Compound	Space group	Case	Theory	Remark	Result	measured
Cu3F2Br4	I4/mmm	-	DFT (LDA)	-	D(E) averaged from about 0.2 eV below to about 0.2 eV above E_F 0.543 states/eV per atom	-
InGaSeTe	Ima2	biaxially strained by +2% in the (001) plane	DFT-PBEsol	-	maximum distance from Ga to its first-shell neighbors 2.659 Å; (001) out-of-plane strain -1.416 %	-
GaAl2P3	P3m1	fixed GaAl2As3 cell	DFT-PBE	without LO-TO splitting	highest phonon wavenumber at q = 0 (without LO–TO splitting) 377 1/cm	-
LaYSc2O6	Pm	-	WC	doubtful: it includes the strain energy of another functional's geometry	formation enthalpy -3.49 eV per atom	-
NbTiSe4	Pmn21	-	DFT-PBEsol	doubtful	D(E) averaged from about 0.4 eV below to about 0.4 eV above E_F 0.544 states/eV per atom	-
NbTa2O6	P-3m1	biaxially strained by -1.2% in the (0001) plane	CHGNet 0.3.0 (machine-learned potential)	without LO-TO splitting	highest phonon wavenumber at q = 0 (without LO–TO splitting) 536 1/cm	-
SnBi2Sb2Te7	P-3m1	at 1.5 GPa	PW91	doubtful: the gap is so narrow that the bands may be crossed or inverted	computed bandgap 0.09 eV	-
ordered Hf0.25Ti0.75O2	Cm	-	DFT-PBE	-	m_h* (harmonic average over directions) 1.376 m0	-
WP	P-6m2	+2% uniaxial strain along [11-20], other dimensions held	DFT (r2SCAN)	-	computed bandgap 0.00 eV	unstrained WP (B31, Pnma): band gap 0 eV (a metal, no gap)
TiSiC2	P3m1	+0.75% biaxial strain in the (0001) plane	hybrid DFT (HSE06)	-	computed bandgap 1.76 eV	-
ordered Ge2.5Si0.5N4	Pm	P = 20 GPa	PBE+D3(BJ)	-	m_h* (harmonic average over directions) 2.128 m0	-
CoPt2Cu	Pmmm	-	DFT-PBE	-	calculated density 15.54 g/cm^3; mean NN distance 2.656 Å; lattice parameter a 2.741 Å; cell length b 3.641 Å; length of lattice vector c 5.490 Å; average distance from the Cu site to its 12 nearest neighbors 2.693 Å	-
YMoSe3	P3m1	under biaxial strain of +3.6% in the (0001) plane, other dimensions fixed	PBE+D3(BJ)	-	D(E) averaged from about 0.2 eV below to about 0.2 eV above E_F 0.449 states/eV per atom; degree of spin polarisation around E_F -41.43 %; largest atomic spin magnetic moment 1.628 μ_B; E_strained − E_unstrained 11.53 meV per atom; average of the two in-plane principal stresses (tension taken as positive) 1.985 GPa	-
AlGa2N3	Imm2	P = 8 GPa	HSE06@PBE	-	computed bandgap 4.08 eV	AlGa2N3 (alloy, P63mc): band gap 4.09 eV (film, photoluminescence peak)
Cu2ScAlO4	P-3m1	-	AM05	-	electron band mass 0.60 m0	-
In7PAs6	R3	-	DFT-PBEsol	-	lattice parameter a 11.33 Å; length of lattice vector c 10.49 Å; calculated density 5.484 g/cm^3; mean NN distance 2.605 Å; smallest first-neighbour distance of indium 2.558 Å; maximum distance from In to its first-shell neighbors 2.638 Å	-
ordered Cd0.25Zn0.75Te	P-43m	-	PET-MAD-S 1.6 (machine-learned potential)	-	Hill shear modulus 20.14 GPa; VRH-averaged elastic modulus E 52.48 GPa; elastic tensor component C11 61.46 GPa; elastic tensor component C12 35.85 GPa; elastic tensor component C44 27.29 GPa	-
ZrSn2N4	R3m	-	HSE06@PBE	-	computed bandgap 1.99 eV	-
LuAgF4	R-3m	-	DFT-PBE	-	electron band mass 0.56 m0	-
TiV2NbO8	Cmm2	shear strain of +1.12% between the [001] and [100] directions	PET-OMat-S (machine-learned potential)	-	E_strained − E_unstrained 0.348 meV per atom; tangential stress 0.955 GPa	-
PdAu	R-3m	-	DFT (r2SCAN)	doubtful	D(E) averaged from about 0.2 eV below to about 0.2 eV above E_F 0.578 states/eV per atom	-
tetragonal TlInTe2	-	shear strain of +1.5% between the [100] and [001] directions	DFT-PBE	-	mean NN distance 3.060 Å; smallest first-neighbour distance of tellurium 2.860 Å; maximum distance from Te to its first-shell neighbors 2.861 Å	-
LiIn2	P-3m1	-	PET-OMAD-S (machine-learned potential)	-	V/N 22.1 Å³/atom	-
Ti	Fm-3m	-	DFT (r2SCAN)	-	elastic tensor component C44 66.48 GPa; Poisson's ratio from the Hill-averaged bulk and shear moduli 0.343; aggregate compressional wave velocity V_P 5.985 km/s; transverse sound velocity v_t of the polycrystalline aggregate 2.927 km/s; elastic Debye temperature θ_D 378.0 K	Ti (P63/mmc): Poisson's ratio 0.32 (298 K), transverse speed of sound 3.1 km/s (isotropic); Ti (phase not stated): longitudinal speed of sound 6070 m/s (polycrystal, 293 K, isotropic, unbounded solid); Ti (α, A3, P63/mmc): Debye temperature 415 K
Ga2AlP3	Cm	-	DFT-PBE	-	calculated density 3.439 g/cm^3; mean NN distance 2.381 Å; lattice parameter a 14.45 Å; cell length b 3.884 Å; length of lattice vector c 9.277 Å; lattice angle β of the conventional cell 105.8 degrees	-
AgP2BiSe6	-	2D sheet, biaxially strained in plane by +1.5%	PW91	-	valence band maximum below the vacuum level 5.71 eV	-
SrPbTiSnO6	Pmmm	-	DFT-PBEsol	-	V/N 12.7 Å³/atom	-
Zn5S4Se	I-4m2	-1.2% biaxial strain in the (001) plane	HSEsol	-	computed lowest direct bandgap 2.931 eV	-
Pt3CdO6	Cmmm	-	DFT (LDA)	-	computed bandgap 0.21 eV	-
PbGeO2	Cm	P = 4 GPa	DFT (LDA)	-	electron band mass 0.39 m0	-
La4Y2O9	C2/m	biaxially strained by +1% in the (001) plane	DFT-PBE	-	maximum distance from La to its first-shell neighbors 2.727 Å; (001) out-of-plane strain -1.408 %	-
ZnSnO3	C2/m	-	DFT-PBE	doubtful	m_h* (harmonic average over directions) 2.886 m0	-